Zn2GeSiN4 (I-4) / PET-OMat-S (machine-learned potential) / elastic stiffness constant C44: 149.2 GPa / Hill-averaged Poisson ratio: 0.246 / aggregate compressional wave velocity VP: 7.672 km s⁻¹ / speed of sound (shear waves, polycrystal): 4.451 km s⁻¹ / θD from elastic constants: 659.1 K
Al9Mo2Ti (Fmmm, no. 69) / DFT-LDA / DOS near EF (about ±0.4 eV): 0.383 states/eV per atom
Hg2Cd4Se4TeS (Cm, no. 8) / PET-OMAD-S (machine-learned potential) / bulk modulus: 49 GPa
Na3AlGa2O6 (C2/m) / DFT (PBEsol) (remark: without LO-TO splitting) / maximum zone-center phonon frequency (no LO-TO splitting): 571 cm-1
AlGaZn2La (Imm2, no. 44) / PBEsol+SOC / DOS near EF (about ±0.2 eV): 0.288 states/eV per atom
rhombohedral Bi2Se3, -4.5% [0001] uniaxial strain / HSE06+D3(BJ) / V/N: 26.7 Å³ per atom; vs measured: unstrained Bi2Se3 (R-3m): volume = 28.38 Å³/atom (diffraction)
GaNb4SiN2 (P-6m2, no. 187) / DFT-LDA / calculated bandgap energy: 0.00 eV
BiAg5Ba2Se2S4 (C2/m, no. 12) / DFT (PBEsol) / V/N: 23.4 Å³ per atom
SiO2 (C2221) / DFT (PBEsol) / θD from elastic constants: 447.0 K; vs measured: SiO2 (hexagonal, P3121): Debye temperature = 602 K (from elastic constants, from elastic data)
TaCa2NaO5 (Immm, no. 71) / DFT-LDA / direction-averaged hole mass mh (harmonic mean): 1.814 m₀
In3Ga2Al2Sb7 (I-4m2) / HISS / speed of sound (shear waves, polycrystal): 2.453 km s⁻¹ / θD from elastic constants: 258.2 K
ScMnRh2 (P4/mmm) / r2SCAN meta-GGA / V/N: 15.2 Å³ per atom